DFT results

Task: estimate the DFT-HSE06 result for Mo3Al8 (#12) (remark: doubtful).
Answer: calculated smallest direct gap 0.555 eV

Q: What does DFT-HSE06 give for the (010) face of bismuth orthotantalate (BiTaO4) (#8) (t_film = 7.9 Å)?
A: The calculated smallest direct gap is 4.531 eV.
Experimentally, bulk BiTaO4 (P-1) has a band gap of 2.77 eV (powder, UV-visible diffuse reflectance).

Task: estimate the DFT-r2SCAN result for the InAl2PSb2(11-20) surface (#156) (t_film = 4.3 Å).
Answer: calculated smallest direct gap 1.960 eV

Q: What does HSE06+D3(BJ) give for scandium orthotantalate (ScTaO4) (#10)?
A: The calculated smallest direct gap is 5.056 eV and the median energy of the optical transitions is 9.690 eV.

Q: What does r2SCAN+D3(BJ) give for the (001) face of discandium trisulfide (Sc2S3) (#70) (t_film = 5.5 Å)?
A: The calculated smallest direct gap is 1.890 eV.
In the lab, Sc2S3 (Fddd) shows an optical gap of 2.53 eV (at an unstated temperature, by diffuse reflectance, on a powder).

Q: What does DFT-HSE06 give for the (110) face of germanium ditelluride (GeTe2) (#122) (t_film = 8.3 Å)?
A: The calculated smallest direct gap is 0.526 eV.

Q: What does HSE06+D3 give for Zr3S2Se3Te (#8)?
A: The calculated smallest direct gap is 0.607 eV.

Q: What does DFT-PBEsol give for the Rb2AgCl7(100) surface (#12) (t_film = 10.0 Å)?
A: The calculated smallest direct gap is 0.844 eV.